First-principles data

the Hf₄GeSb₇ (001) surface (Pm) (slab: large) was studied in RPBE, where its adsorption energy of F by RPBE equals -2.123 eV.

CaCoOTe (P63mc) was studied in r2SCAN+rVV10, where its calculated band gap equals 0.63 eV.

Within r2SCAN with the RPA's correction, a neutral O monovacancy in strontium orthostannate (Sr₂SnO₄) (Cmce) is found to have an energy of a vacancy of O with the RPA's correction of 5.06 eV.

Within RPBE, the (211) surface of BaRu4Sn6 (I-42m) is found to have a surface energy of 0.89 J/m².

Within derived from HSE06, and from the study of self-trapping (r2SCAN, with the carrier's self-interaction removed), with any spin-orbit correction, bismuth titanate (Bi₄Ti₃O₁₂) (Cc) is found to have a calculated band gap, with any spin-orbit shift, less the depth of the self-trapped electron's level of 2.62 eV.

the Al₃Sr₃N₅ (101̄) surface (P1̄) was studied in r2SCAN+rVV10 (remark: about 0.7 eV more on a face of like energy), where its semilocal electron affinity equals -0.27 eV and its semilocal ionisation energy equals 2.42 eV.

Within DFT-r2SCAN, the Ti₁₁MgB₂₄ (011̄2) surface (R3̄m) is found to have a surface energy of 3.69 J/m².

A neutral O monovacancy in MgGeTeO₆ (P3̄1c) was studied in DFT-HSE06, where its change of the net moment by a vacancy equals 0.00 μB.

Within DFT-r2SCAN, scheelite-type yttrium chromate(V) is found to have a shear modulus of 61 GPa and a Young's modulus of 163 GPa.

the SnY₃N₂ (202̄1) surface (P6₃/mmc) was studied in DFT-r2SCAN, where its surface energy equals 1.25 J/m².

Within DFT-r2SCAN, Nb₂RaO₆ (P2₁/c) is found to have a bulk modulus of 101 GPa.

Within DFT-HSE06, Cu₂SrO₂ (I4₁/amd) is found to have a calculated least direct gap of 3.23 eV, a calculated band gap with spin-orbit coupling of 3.17 eV, a density of 5.54 g/cm³ and an energy above competing phases of -8 meV/atom. In the lab, Cu2SrO2 (I41/amd) shows a band gap of 3.3 eV, a band gap of 3.3 eV (298 K) and a density of 5.54 g/cm³ (single crystal, X-ray density, X-ray diffraction).